Compound & Space group & Case & Method & Remark & Result & expt. \\
\hline
ordered Cd$_{0.8}$Hg$_{0.2}$S$_{0.8}$Te$_{0.2}$ & Cm, monoclinic & - & DFT-r2SCAN & - & ΔE$_f$ -0.66 eV per atom & - \\
Ta$_4$VRe$_6$Si & Amm2, orthorhombic & - & DFT-r2SCAN & - & crystal density 17.27 g/cc; mean NN distance 2.689 Å; cell length a 6.262 Å; cell parameter along the b axis 4.436 Å; c lattice constant 13.30 Å; avg. distance from V to its 8 NNs 2.701 Å & - \\
ordered NiZr$_{0.875}$Ti$_{0.125}$ & I4/mmm, tetragonal & - & DFT-r2SCAN & - & crystal density 7.462 g/cc; mean NN distance 2.674 Å; cell length a 6.401 Å; c lattice constant 12.56 Å; avg. distance from Ti to its 8 NNs 2.977 Å; avg. distance from Zr to its 8 NNs 2.733 Å & - \\
SrRhZnIn & R3m, rhombohedral & - & DFT-r2SCAN & - & cell length a 4.402 Å; c lattice constant 17.40 Å & - \\
AlB2-type zirconium diboride & - & Al replacing Zr ($\mathrm{Al_{Zr}}$), substitution level 1/8 & DFT-r2SCAN & - & substitutional energy 3.73 eV & - \\
Fe$_3$Al$_2$Si & P$\bar{3}$m1, trigonal & Cu replacing Fe ($\mathrm{Cu_{Fe}}$) (8-fold site), substitution level 1/27 & DFT-PBEsol & - & near-Fermi-level density of states (DOS, window half-width ≈ 0.4 eV) 0.890 states/eV per atom; DOS spin polarization near E$_F$ -22.94 % & - \\
CaMnCl4 & P2/m & - & DFT-r2SCAN & - & calculated energy gap 3.27 eV & - \\
PtNi2Cu3Al6 & I4mm & In substituting for Al (next to 6 Al, 2 Cu, 4 Ni and 2 Pt), 8.33% In & DFT (LDA) & - & near-Fermi-level density of states (DOS, window half-width ≈ 0.4 eV) 0.249 states/eV per atom & - \\
Ca$_3$Cu$_4$Si$_2$ & C2/m, monoclinic & neutral Si self-interstitial ($\mathrm{Si_{i}}$), 27-atom cell, μ$_i$ = μ$_i$(pure element) & DFT (LDA) & doubtful: it includes the strain energy of another functional's geometry & E$_{form}$ -0.34 eV & - \\
chromium monosilicide (CrSi) & P4/nmm, tetragonal & (001)-oriented surface, 10.3 Å thick & SCAN+rVV10 & - & net magnetization 0.70 μ_B/atom & - \\
Co$_2$Ga$_3$ & P$\bar{3}$m1, trigonal & - & MACE-MPA-0 (machine-learned potential) & - & compression modulus 123 GPa & - \\
SnAu2SbBi2 & Cm & - & MACE-MPA-0 (machine-learned potential) & - & compression modulus 51 GPa & - \\
VW$_3$Ir$_4$ & Imm2, orthorhombic & - & DFT-HSE06 & - & ΔE$_f$ -0.30 eV per atom & - \\
half-Heusler MnAuSb & - & - & LAK & - & net magnetization 1.64 μ_B/atom & - \\
TaWSi$_4$ & C2/m, monoclinic & Ge replacing Si ($\mathrm{Ge_{Si}}$) (next to 5 Si, 4 Ta and 1 W), substitution level 1/24 & r²SCAN+SOC & - & substitutional energy 0.59 eV & - \\
Hf$_3$Mn$_2$Ag & P4/mmm, tetragonal & (110)-oriented surface, 8.8 Å thick & PBEsol+DMFT & - & calculated energy gap 0.00 eV & - \\
SrMg2SnSi & I4mm & (100) surface, 9.2 Å film & DFT-PBEsol & - & near-Fermi-level density of states (DOS, window half-width ≈ 0.2 eV) 0.414 states/eV per atom & - \\
Y$_3$CoAl$_3$Sn$_2$ & P$\bar{6}$2m, hexagonal & (10$\bar{1}$0)-oriented surface, 18.6 Å thick & rMS-RPBEl & - & electron work function 3.39 eV & - \\
Sc$_2$ZrN$_3$ & Immm, orthorhombic & - & DFT-HSE06 & - & near-Fermi-level density of states (DOS, window half-width ≈ 0.2 eV) 0.159 states/eV per atom & - \\
ordered Sc$_2$Hf$_{1.5}$Zr$_{1.5}$Co$_2$ & P$\bar{1}$, triclinic & - & DFT-r2SCAN & - & ΔE$_f$ -0.16 eV per atom & - \\
MgPb$_3$SnS$_5$ & R3m, rhombohedral & (11$\bar{2}$0)-oriented surface, 6.1 Å thick & SCAN & - & conduction band minimum below the vacuum level 3.95 eV & - \\
CaCuSn & P-62m & (10-10) surface, 12.7 Å film & DFT-HSE06 & - & calculated energy gap 0.00 eV & - \\
strontium stannate (SrSnO$_3$) & R$\bar{3}$c, rhombohedral & Pb replacing Sn ($\mathrm{Pb_{Sn}}$), substitution level 1/8 & DFT-HSE06 & - & calculated widest gap in the density of states around E$_F$ 3.032 eV; calculated energy separation between the highest filled and lowest empty states 3.032 eV & undoped SrSnO3 (Pnma): band gap 4.1 eV \\
InBPAs & Pmm2, orthorhombic & neutral P-on-B antisite defect ($\mathrm{P_{B}}$), calculated in a cell of 32 atoms & DFT-HSE06 & - & near-Fermi-level density of states (DOS, window half-width ≈ 0.4 eV) 0.051 states/eV per atom & - \\